DFT results

Calculations on NaNbO2 (space group P63/mmc) with PBE0@PBE yield a calculated direct gap Eg,dir of 3.078 eV. Calculations on TiRuNiAl (space group P4mm) with DFT (PBEsol) yield an E_f of -0.67 eV/atom. Calculations on cubic BN (at 16 GPa) with hybrid DFT (HSE06) yield a calculated band-gap energy of 6.01 eV. Measurements on BN (cubic, F-43m) at ambient pressure find a band gap of 6.1 eV (single crystal, indirect, absorption onset, reflectance and transmittance). With PET-MAD-S 1.6 (machine-learned potential), we obtain for zinc-blende CdTe (space group F-43m) (+2% biaxial strain in the (001) plane) a cell volume per atom of 35.6 A^3/atom. When unstrained CdTe (F-43m) is measured, the volume is 34.01 Å³/atom (diffraction).